MgUB2O7 (Pbcm): theory against experiment

### Volume
| source | value | notes |
|---|---|---|
| DFT (r2SCAN) | 12.87 Å³/atom | calculated |
| expt. | 12.82 Å³/atom | diffraction |

### Density
| source | value | notes |
|---|---|---|
| DFT (r2SCAN) | 4.64 g/cm³ | calculated |
| expt. | 4.7 g/cm³ | orthorhombic, X-ray diffraction |